Computed values

1. Zr3Si5 (zirconium silicide) (space group P-62m): MACE-MPA-0 (machine-learned potential) (remark: without LO-TO splitting) highest phonon wavenumber at q = 0 (without LO–TO splitting) 398 cm^-1
2. MgBe2Zn2S5 (magnesium beryllium zinc sulfide) (space group R3m): DFT (PBEsol) directionally averaged hole effective mass (harmonic mean) 0.516 m0, Voigt–Reuss–Hill shear modulus 32.49 GPa, Hill Young's modulus E_H 85.63 GPa, C11 127.4 GPa, C12 50.98 GPa
3. Ba4S3Se (space group Pm-3m), keeping the Sr4S3Se lattice: r2SCAN meta-GGA theoretical smallest direct gap 2.069 eV
4. TaTi2InB (tantalum titanium indium boride) (space group P4/mmm): PET-OMat-S (machine-learned potential) Voigt–Reuss–Hill shear modulus 72.40 GPa, Hill Young's modulus E_H 185.8 GPa, C11 254.3 GPa, C12 77.87 GPa, C13 78.43 GPa, C33 311.4 GPa
5. half-Heusler PdSbY: r2SCAN meta-GGA unit-cell edge length a 6.577 angstrom, density 7.402 g/cm³, average nearest-neighbor distance 2.848 angstrom, shortest Pd–X distance (X in the first shell) 2.848 angstrom, longest Pd bond length in the first coordination shell 2.848 angstrom; vs experiment: a = 6.497 Å (MgAgAs type (half-Heusler))
6. MgO2 (magnesium oxide) (space group Pa-3), ε_[001] = -1.5%, uniaxial: DFT (PBEsol) (remark: without LO-TO splitting) highest phonon wavenumber at q = 0 (without LO–TO splitting) 908 cm^-1
7. AgGa3In2S4Se4 (space group P2): HSE06 hybrid DFT formation energy -0.66 eV/atom
8. YCd2NbO6 (yttrium cadmium niobium oxide) (space group R3): r2SCAN meta-GGA mean atomic volume 13.2 Å³/atom
9. InTaO4 (indium tantalum oxide) (space group F-43m): HSE06 hybrid DFT mean atomic volume 29.2 Å³/atom; vs experiment: InTaO4 (P2/c): volume = 11.98 Å³/atom (diffraction)
10. AlAsHgSe (space group R3m): HSE06 hybrid DFT theoretical smallest direct gap 1.098 eV
11. Cd3S2SnTe2 (space group P3m1), external pressure of 6 GPa: HSE06 hybrid DFT theoretical E_gap 0.72 eV
12. CdZnS2 (cadmium zinc sulfide) (space group R3m): MACE-MPA-0 (machine-learned potential) lowest Γ-point phonon frequency excluding acoustic modes (imaginary reported as negative) 32.59 cm^-1
13. CuAu-ordered AlGaN2: DFT (PBEsol) (remark: doubtful) c-axis κ_lat at 300 K 106.9 W/(m K)
14. intermetallic TiRu2 (space group Fd-3m): SevenNet-0 (machine-learned potential) lowest Γ-point phonon frequency excluding acoustic modes (imaginary reported as negative) -29.93 cm^-1
15. Fr5CuO2Te (space group P4/mmm), -2% biaxial strain in the (110) plane: HISS lowest Γ-point phonon frequency excluding acoustic modes (imaginary reported as negative) 26.23 cm^-1
16. AlB2-type B2Y: RPA@r2SCAN formation energy -0.65 eV/atom
17. SnGe4 (tin germanide) (space group R3m), ε_[0001] = -0.8%, uniaxial: PET-OMat-S (machine-learned potential) mean atomic volume 26.3 Å³/atom
18. CrS (space group P63/mmc), on the lattice of CrSe: LDA (VWN) electronic DOS in a window of about ±0.2 eV centered on the Fermi energy 0.551 states/eV per atom, average band velocity magnitude at E_F 2.682 10⁵ m/s, DOS spin polarization near E_F 66.53 %, highest spin magnetic moment among all atomic sites 3.642 μB; vs experiment: unstrained CrS (C2/c): ordered moment = 3.4 μB (for Cr, 77 K)
19. F2INa (space group P6_3/mmc): PET-MAD-S 1.6+D3(BJ) (machine-learned potential) (remark: without LO-TO splitting) highest phonon wavenumber at q = 0 (without LO–TO splitting) 476 cm^-1
20. K2InH5 (potassium indium hydride) (space group P4/mmm): SevenNet-0 (machine-learned potential) (remark: without LO-TO splitting) highest phonon wavenumber at q = 0 (without LO–TO splitting) 1359 cm^-1
21. LaSTeTl (space group R3m): DD-RSH-CAM theoretical E_gap 2.27 eV
22. Cu2S3Si (space group Cmc2_1): HISS theoretical E_gap 2.86 eV; vs experiment: Cu2S3Si (phase not stated): band gap = 2.56 eV
23. AsCaCdH (space group P6_3mc), keeping the CaCdPH lattice: evGW0@PBEsol theoretical smallest direct gap 2.382 eV
24. Cs3PS3 (space group R3m), ε_[1-100] = -1.5%, uniaxial: MACE-MPA-0 (machine-learned potential) E_strained − E_unstrained 0.295 meV/atom, stress along the uniaxial loading direction (positive for tension) -0.186 GPa
25. KCaCO3F (space group P-6m2): r2SCAN meta-GGA mean atomic volume 14.3 Å³/atom; vs experiment: volume = 14.34 Å³/atom (295 K, diffraction)
26. Hg2S3Te3Zn4 (space group P3m1): SG4 C44 12.66 GPa, Poisson's ratio (Hill) 0.358, v_L (polycrystal) 3.530 km/s, speed of sound (shear waves, polycrystal) 1.662 km/s, elastic Debye temperature θ_D 189.4 K
27. RhCuAl2 (space group P4/mmm): r2SCAN meta-GGA B_0 174 GPa
28. H4Se3TeTl4 (space group P1): r2SCAN+D3(BJ) alloy formation enthalpy from the P-1 parent compounds TlHSe and TlHTe 3.570 meV/atom
29. cubic AsB, ε_[110] = +1.6%, uniaxial: PET-OMat-S (machine-learned potential) mean atomic volume 14.1 Å³/atom; vs experiment: unstrained AsB (F-43m): volume = 13.63 Å³/atom (diffraction)
30. β-AlNi: SevenNet-0 (machine-learned potential) mean atomic volume 12.0 Å³/atom; vs experiment: volume = 11.96 Å³/atom (diffraction)
31. K2Li3I5 (potassium lithium iodide) (space group C2/m): HSE06 hybrid DFT mean atomic volume 35.3 Å³/atom
32. RbIrF6 (space group R-3m), on the lattice of KIrF6: HSE06 hybrid DFT total magnetic moment per atom 0.25 μ_B/atom